Crystal	Space group	System	Method	Result	experiment
Ga4As3Sb	I-42m	-	TASK	computed largest gap near E$_F$ 1.135 eV; computed energy separation between the highest filled and lowest empty states 1.135 eV	GaAs0.75Sb0.25 (alloy, F-43m): band gap 1.08 eV (film, 300 K, photoemission)
Cd1 Mg3 O8 Sn2	Imm2	-	DD-PBE0	computed largest gap near E$_F$ 4.723 eV; computed energy separation between the highest filled and lowest empty states 4.723 eV	-
KGdS2	R-3m	neutral Gd vacancy, 28-atom cell	DFT-HSE06	computed largest gap near E$_F$ 2.754 eV; total spin magnetic moment of the cell 39 Bohr magnetons; largest on-site spin moment 7.016 Bohr magnetons	KGdS2 (R-3m): band gap 3.76 eV (doped, band edge in photoluminescence excitation)
kesterite-type Cu₂ZnGeS₄	-	-	MS0	computed largest gap near E$_F$ 1.000 eV; computed energy separation between the highest filled and lowest empty states 1.000 eV	band gap 2.07 eV (300 K, optical transmission)
pyrite-type PbO$_2$	-	Mg$_\text{Pb}$, doped with 12.5% magnesium	HISS	computed largest gap near E$_F$ 0.249 eV; computed energy separation between the highest filled and lowest empty states 0.000 eV; total spin magnetic moment of the cell 2 Bohr magnetons; largest on-site spin moment 0.333 Bohr magnetons	undoped PbO2 (β, P42/mnm): optical gap 1.7 eV
Al1 At1 Se1	C2/m	Te$_\text{Se}$, 1/12 substitution	r2SCAN+rVV10	computed largest gap near E$_F$ 1.545 eV; computed energy separation between the highest filled and lowest empty states 1.545 eV	-
Ag1 P2 Sc1 Se6	-	S$_\text{Se}$ in a sheet, 1/18 substitution	DFT-HSE06	computed largest gap near E$_F$ 2.707 eV; computed energy separation between the highest filled and lowest empty states 2.707 eV	-
wolframite-type ScNbO4	P2/c	Er substituting for Nb, 1 in 4	DFT-r2SCAN	computed largest gap near E$_F$ 2.195 eV; computed energy separation between the highest filled and lowest empty states 0.000 eV	ScNbO4 (P2/c): optical gap 4.8 eV (from a fit with excitons, not a Tauc plot, at room temperature, by diffuse reflectance, on a powder)